First-principles data

## SrLa2Te2F4 in I4/mmm
SevenNet-0+D3(BJ) (machine-learned potential) results
atomic volume: 21.0 Å^3/atom

## Ag2HgGeSe4 in Pmn21, -1% biaxial strain in the (001) plane
DFT (PBEsol) results
atomic volume: 25.5 Å^3/atom

## Ba2Pt2Pd2Sb3 in I-4m2
HSE06 hybrid DFT results
atomic volume: 25.5 Å^3/atom

## TiNbZn4 in F-43m
r2SCAN meta-GGA results
atomic volume: 14.7 Å^3/atom

## Nb3InN in Cmcm
PET-MAD-S 1.6 (machine-learned potential) results
atomic volume: 16.1 Å^3/atom

## Ti2CuAl2 in R3m, under uniaxial strain of +2% in the [0001] direction
DFT (PBEsol) results
atomic volume: 15.6 Å^3/atom

## WRh3 in P63/mmc
r2SCAN meta-GGA results
atomic volume: 14.1 Å^3/atom
experiment: volume 14.00 Å³/atom (diffraction)

## body-centered cubic Ni
DFT (PBEsol) results
atomic volume: 10.5 Å^3/atom
experiment: Ni (Fm-3m): volume 10.94 Å³/atom (293 K, diffraction)

## ScCu5 in F-43m
LDA+SOC results
atomic volume: 12.5 Å^3/atom

## K2Fe2AlGaH12 in C2, biaxially strained by +1.5% in the (001) plane
DFT (PBEsol) results
atomic volume: 10.5 Å^3/atom

## C8H10ClN3O in P-1, at 1.5 GPa
PET-OMAD-S+D3(BJ) (machine-learned potential) results
remark: doubtful: it relaxed to a cell whose proportions differ from the given one's by over 8%
atomic volume: 8.7 Å^3/atom
experiment: C8H10ClN3O (P-1) at ambient pressure: volume 10.06 Å³/atom (150 K, diffraction)

## rhombohedral BiFeO3 in R3c, -1% biaxial strain in the (11-20) plane
HSE06 hybrid DFT results
atomic volume: 12.4 Å^3/atom
experiment: unstrained BiFeO3 (R3c): volume 12.48 Å³/atom (diffraction)

## Mg6ZnAl in Cmmm, P4/mmm-ordered
r2SCAN meta-GGA results
atomic volume: 20.1 Å^3/atom

## 3R-AgGaO2
DFT-LDA results
atomic volume: 11.7 Å^3/atom
experiment: AgGaO2 (Pna21): volume 13.59 Å³/atom (293 K, diffraction)

## InGe in F-43m
rSCAN results
atomic volume: 28.9 Å^3/atom

## AgCuCdSiTe4 in I-4
PET-OMat-S (machine-learned potential) results
atomic volume: 30.5 Å^3/atom